Simulation summary

1. yttrium zinc telluride Y4ZnTe3 [Cmmm]: r2SCAN+rVV10 bulk modulus 62 GPa
2. lithium beryllium arsenide LiBeAs [P4/nmm]: r2SCAN+rVV10 density 3.52 g/cm³, energy above competing phases -113 meV/atom, cohesive energy 3.43 eV/atom; vs observed: density = 3.41 g/cm³ (ZrSiS type, single crystal)
3. Sc-Zn-Ga compound Sc4Zn3Ga [R-3m]: linear response in r2SCAN electron-phonon coupling λ in r2SCAN 0.25
4. barium trisulfide [P-42_1m]: DFT-r2SCAN energy of formation -1.3 eV/atom
5. LaSbS3 [P21/c], (100) surface: r2SCAN+rVV10 surface energy 0.2 J/m2
6. Sc2AsS [R-3m]: phonons alone in r2SCAN, at 300 K mean free path of electrons at 300 K in r2SCAN, with any correction for spin-orbit coupling 8.0 nm, phonon-limited resistivity at 300 K in r2SCAN, with any correction for spin-orbit coupling 18.29 μΩ cm
7. yttrium osmium phosphide Y2Os5P2 [P4/mmm]: DFT-PBEsol shear modulus 89 GPa, Young's modulus 234 GPa
8. yttrium zinc germanide YZnGe [P6_3/mmc]: DFT-r2SCAN net moment 0.0 μB/atom
9. MgGeAs2 [I-42d], temperature: 300, mass of: Mg, mass: 112.4: Boltzmann equation in the hybrid HSE06, with Mg's mass set to 112.4 mean lattice thermal conductivity at 300 K by the Boltzmann equation in HSE06, with one element's mass changed 10.30 W/(m K), lattice thermal conductivity in its best direction at 300 K by the Boltzmann equation in HSE06, with one element's mass changed 10.54 W/(m K), lattice thermal conductivity in its worst direction at 300 K by the Boltzmann equation in HSE06, with one element's mass changed 10.17 W/(m K), ratio of the best direction's lattice thermal conductivity to the worst's at 300 K by the Boltzmann equation in HSE06, with one element's mass changed 1.04, mean lattice thermal conductivity with one isotope of each element at 300 K by the Boltzmann equation in HSE06, with one element's mass changed 10.67 W/(m K), mean width of the phonons, as a share of their frequency, at 300 K by the Boltzmann equation in HSE06, with one element's mass changed 0.82 %
10. CuBeGaSe3 [I-42d]: DFT-r2SCAN shear modulus 38 GPa, Young's modulus 98 GPa
11. barium bismuth oxide Ba3Bi4O12 [Im-3m]: DFT-r2SCAN volume 16 Å³/atom
12. potassium gadolinium iodide K3GdI6 [P2_1/c]: DFT-r2SCAN (remark: the magnetic order is undecided) largest atomic moment 7.00 μB, magnetisation 0.18 T, lead of parallel spins over the best other order 0.0 meV per magnetic atom
13. ScTi3N4 [R-3m], gap: HSE06, wavelength: 193, period: 100, width: 30, height: 150: Meep, on PBEsol wire-grid extinction ratio at 193 nm 27.2 dB, wire-grid transmittance at 193 nm 29 %
14. Ag-Sn compound Ag8Sn3 [C2/m]: phonons alone in r2SCAN, at 300 K mean free path of electrons at 300 K 9.5 nm
15. cation-ordered orthorhombic zinc titanium nitride: DFT-HSE06 lattice thermal conductivity in its best direction at 300 K by the Boltzmann equation in HSE06 25.27 W/(m K), rise in the lattice thermal conductivity in HSE06 at 300 K with one isotope of each element 2.9 %
16. lithium iodate [P6_3]: DFT-HSE06 theoretical least direct gap 5.33 eV, theoretical band gap with spin-orbit coupling 5.19 eV; vs observed: band gap = 4.37 eV (room-temperature experimental gap)